Computed values

LuGaAl2O6 in C2/m was studied in SevenNet-0+D3(BJ) (machine-learned potential), where its bulk modulus equals 152 GPa.
MoTi in Cmmm was studied in PET-OMAD-S (machine-learned potential), where its bulk modulus equals 170 GPa.
GaP (gallium(III) phosphide) in P-6m2 was studied in DFT-LDA, where its bulk modulus equals 84 GPa. Experiment gives GaP (cubic, F-43m) a bulk modulus of 89 GPa.
AlTaO4 (aluminium tantalate) in Cmmm was studied in DFT (PBE), where its bulk modulus equals 211 GPa.
B2 RuAl was studied in DFT (PBE), where its bulk modulus equals 203 GPa. Experiment gives it a bulk modulus of 208 GPa (polycrystal, experimental column of Table 8).
Within MACE-MPA-0 (machine-learned potential), RuW2NbO8 in Cmmm (remark: doubtful: it relaxed to a cell whose proportions differ from the given one's by over 8%) is found to have a bulk modulus of 178 GPa.
wurtzite GaN in P63mc was studied in DFT (PBEsol), where its bulk modulus equals 189 GPa. Experimentally, it has a bulk modulus of 188 GPa (hexagonal).
Within PET-OMat-S (machine-learned potential), Co3SeSn2S in R3m is found to have a bulk modulus of 97 GPa.